Simulation summary

Ti2S2SeTe (P3m1, trigonal), same cell size and shape as Hf2S2SeTe by r²SCAN+D3(BJ) (remark: without LO-TO splitting) => maximum zone-center phonon frequency (no LO-TO splitting) 306 1/cm
C4N6 (Cmce), at 2 GPa by rVV10 (remark: without LO-TO splitting) => maximum zone-center phonon frequency (no LO-TO splitting) 2273 1/cm
FeYSr2O6 (Fm-3m, cubic) by DFT (PBEsol) (remark: not the ground state; without LO-TO splitting) => maximum zone-center phonon frequency (no LO-TO splitting) 790 1/cm
AlCd3ScO6 (R3m, rhombohedral), pressure: 16 GPa by hybrid DFT (HSE06) (remark: without LO-TO splitting) => maximum zone-center phonon frequency (no LO-TO splitting) 798 1/cm
Ga4NP2As (I-42m, tetragonal), applied [110]–[001] shear of +3.6% by PET-OMAD-S+D3(BJ) (machine-learned potential) (remark: without LO-TO splitting) => maximum zone-center phonon frequency (no LO-TO splitting) 553 1/cm
B6P2AsSb3 (P3m1, trigonal), (10-10) in-plane biaxial strain of -1.6% by DFT (r2SCAN) (remark: without LO-TO splitting) => maximum zone-center phonon frequency (no LO-TO splitting) 782 1/cm
Mn3Si (Fm-3m) by PET-OMat-S (machine-learned potential) (remark: without LO-TO splitting) => maximum zone-center phonon frequency (no LO-TO splitting) 353 1/cm
Al2Ir3Zr2 (R-3m, rhombohedral), same cell size and shape as Zr2Ir3In2 by PET-OMat-S (machine-learned potential) (remark: without LO-TO splitting) => maximum zone-center phonon frequency (no LO-TO splitting) 245 1/cm
Os4Si3Ge (R3) by DFT (r2SCAN) (remark: without LO-TO splitting) => maximum zone-center phonon frequency (no LO-TO splitting) 471 1/cm
CuSi (Immm) by hybrid DFT (HSE06) (remark: without LO-TO splitting) => maximum zone-center phonon frequency (no LO-TO splitting) 427 1/cm
BiYO2I2 (P4mm, tetragonal), (001) in-plane biaxial strain of +2% by HSE06+D3(BJ) (remark: without LO-TO splitting) => maximum zone-center phonon frequency (no LO-TO splitting) 471 1/cm
NbLi3Te4 (P-43m, cubic) by DFT (PBEsol) (remark: without LO-TO splitting) => maximum zone-center phonon frequency (no LO-TO splitting) 371 1/cm
AuCsF6 (R-3, rhombohedral) by DFT (r2SCAN) (remark: without LO-TO splitting) => maximum zone-center phonon frequency (no LO-TO splitting) 623 1/cm [measured: highest zone-centre phonon = 640 cm⁻¹ (powder, infrared absorption)]
Co2PdNi2 (C2/m) by SevenNet-0 (machine-learned potential) (remark: without LO-TO splitting) => maximum zone-center phonon frequency (no LO-TO splitting) 250 1/cm
CuSiSbS (R3m, rhombohedral) by DFT (PBEsol) (remark: without LO-TO splitting) => maximum zone-center phonon frequency (no LO-TO splitting) 527 1/cm
Al2InAs2Sb (P3m1, trigonal) by DFT (r2SCAN) (remark: without LO-TO splitting) => maximum zone-center phonon frequency (no LO-TO splitting) 364 1/cm
CdBaOSe (P63mc, hexagonal) by DFT (PBEsol) (remark: without LO-TO splitting) => maximum zone-center phonon frequency (no LO-TO splitting) 502 1/cm
Ga2InP3 (Cmc21, orthorhombic) by DFT (PBEsol) (remark: without LO-TO splitting) => maximum zone-center phonon frequency (no LO-TO splitting) 379 1/cm
ZrCoGe (P4/nmm) by hybrid DFT (HSE06) (remark: without LO-TO splitting) => maximum zone-center phonon frequency (no LO-TO splitting) 298 1/cm
AuNb7 (P4/mmm, tetragonal) by rev-vdW-DF2 (remark: without LO-TO splitting) => maximum zone-center phonon frequency (no LO-TO splitting) 241 1/cm
PbCoIrMn (F-43m, cubic), pressure: 12 GPa by DFT (r2SCAN) (remark: without LO-TO splitting) => maximum zone-center phonon frequency (no LO-TO splitting) 225 1/cm
RhCdF6 (R-3, rhombohedral) by DFT (PBEsol) (remark: without LO-TO splitting) => maximum zone-center phonon frequency (no LO-TO splitting) 591 1/cm
rock-salt PbSe (Fm-3m), -1.2% uniaxial strain along [111] by PET-OMAD-S (machine-learned potential) (remark: without LO-TO splitting) => maximum zone-center phonon frequency (no LO-TO splitting) 54 1/cm [measured: unstrained PbSe (Fm-3m): zone-centre TO phonon = 44 cm⁻¹ (300 K)]
Ba2LaTaSe6 (R-3) by DFT (r2SCAN) (remark: without LO-TO splitting) => maximum zone-center phonon frequency (no LO-TO splitting) 250 1/cm
V3Mo2Rh (P4/mmm) by DFT (PBEsol) (remark: without LO-TO splitting) => maximum zone-center phonon frequency (no LO-TO splitting) 301 1/cm
RhAsS (P213, cubic) by DFT (r2SCAN) (remark: without LO-TO splitting) => maximum zone-center phonon frequency (no LO-TO splitting) 383 1/cm
CdZnBe2Se4 (I-4, tetragonal) by HISS (remark: without LO-TO splitting) => maximum zone-center phonon frequency (no LO-TO splitting) 517 1/cm
GaAl2N3 (I4/mmm), at 20 GPa by DFT (PBEsol) (remark: without LO-TO splitting) => maximum zone-center phonon frequency (no LO-TO splitting) 768 1/cm
LiC2Se2 (C2/m) by DFT (r2SCAN) (remark: without LO-TO splitting) => maximum zone-center phonon frequency (no LO-TO splitting) 1436 1/cm
InCuBr4 (I-4, tetragonal) by DFT (r2SCAN) (remark: without LO-TO splitting) => maximum zone-center phonon frequency (no LO-TO splitting) 218 1/cm
Li6PO5Cl (F-43m) by r²SCAN+D4 (remark: without LO-TO splitting) => maximum zone-center phonon frequency (no LO-TO splitting) 1044 1/cm
IrLa6O12 (R-3, rhombohedral), +2.4% strain along [0001], no Poisson relaxation by DFT (PBEsol) (remark: without LO-TO splitting) => maximum zone-center phonon frequency (no LO-TO splitting) 638 1/cm